DFT results

When B2 RhY [Pm-3m] is calculated with revPBE, the Drude plasma energy ħω_p averaged over directions is 4.404 eV and the direction-averaged ρλ is 14.38 10⁻¹⁶ Ω m².

We ran DFT (PBEsol) on NaZnSb [P4/nmm] (-2% biaxial strain in the (001) plane) and found that its Drude plasma energy ħω_p averaged over directions is 1.508 eV, its basal-plane Drude plasma energy ħω_p is 1.814 eV, its c-axis Drude plasma frequency is 0.489 eV, its direction-averaged ρλ is 102.4 10⁻¹⁶ Ω m², its bulk resistivity × MFP, basal plane is 74.78 10⁻¹⁶ Ω m² and its c-axis resistivity–mean free path product is 393.0 10⁻¹⁶ Ω m².

We ran r2SCAN meta-GGA on rock-salt TiC [Fm-3m] and found that its Drude plasma energy ħω_p averaged over directions is 3.835 eV, its direction-averaged ρλ is 23.14 10⁻¹⁶ Ω m², its isotropic Poisson ratio (VRH) is 0.204, its polycrystalline longitudinal elastic wave velocity vl is 10.32 km/s, its transverse elastic wave velocity in the polycrystal is 6.289 km/s and its θD from the mean sound velocity is 955.8 K. Measurements on it find a Poisson's ratio of 0.17 (sound velocity), a longitudinal speed of sound of 10.03 km/s (298 K), a transverse speed of sound of 6.1 km/s (ceramic, 96% dense, pulse-echo ultrasonic) and a Debye temperature of 923 K.

When bct indium metal (+3% shear strain between [001] and [100]) is calculated with DFT (PBEsol) (remark: doubtful: the k-mesh, or the interpolation on it, may be too coarse), the Drude plasma energy ħω_p averaged over directions is 10.78 eV and the direction-averaged ρλ is 6.940 10⁻¹⁶ Ω m². In the lab, unstrained In (I4/mmm) shows a plasma energy of 10.9 eV (unrestricted Drude plus two-Lorentz fit).

We ran DFT (PBEsol) on rhombohedral Sb [R-3m] (-1% biaxial strain in the (0001) plane) (remark: doubtful) and found that its Drude plasma energy ħω_p averaged over directions is 2.300 eV, its basal-plane Drude plasma energy ħω_p is 2.456 eV, its direction-averaged ρλ is 80.82 10⁻¹⁶ Ω m², its bulk resistivity × MFP, basal plane is 74.02 10⁻¹⁶ Ω m² and its c-axis resistivity–mean free path product is 99.05 10⁻¹⁶ Ω m².

We ran DFT (PBEsol) on RuMg [P-6m2] and found that its Drude plasma energy ħω_p averaged over directions is 5.622 eV, its basal-plane Drude plasma energy ħω_p is 5.906 eV, its c-axis Drude plasma frequency is 5.008 eV, its direction-averaged ρλ is 7.390 10⁻¹⁶ Ω m², its bulk resistivity × MFP, basal plane is 6.621 10⁻¹⁶ Ω m² and its c-axis resistivity–mean free path product is 9.627 10⁻¹⁶ Ω m².

We ran DFT (PBEsol) on PtGe (platinum monogermanide) [P6_3mc] and found that its Drude plasma energy ħω_p averaged over directions is 3.174 eV, its basal-plane Drude plasma energy ħω_p is 3.226 eV, its c-axis Drude plasma frequency is 3.066 eV, its direction-averaged ρλ is 22.50 10⁻¹⁶ Ω m², its bulk resistivity × MFP, basal plane is 22.48 10⁻¹⁶ Ω m² and its c-axis resistivity–mean free path product is 22.52 10⁻¹⁶ Ω m².

We ran r2SCAN meta-GGA on MoGeSi [Fdd2] and found that its Drude plasma energy ħω_p averaged over directions is 1.884 eV and its direction-averaged ρλ is 52.19 10⁻¹⁶ Ω m².